Computed values

At the rVV10 level, monoclinic C2H4N4 (space group P2_1/c, #14) (at 0.5 GPa) shows a volume of 10.1 Å³ per atom. Experiment gives C2H4N4 (P21/c) at ambient pressure a volume of 8.62 Å³/atom (14 K, diffraction).

According to DFT (r2SCAN), tetragonal Fe2CrTiTa4 (space group P4/mmm, #123) (remark: doubtful) has a volume of 15.1 Å³ per atom.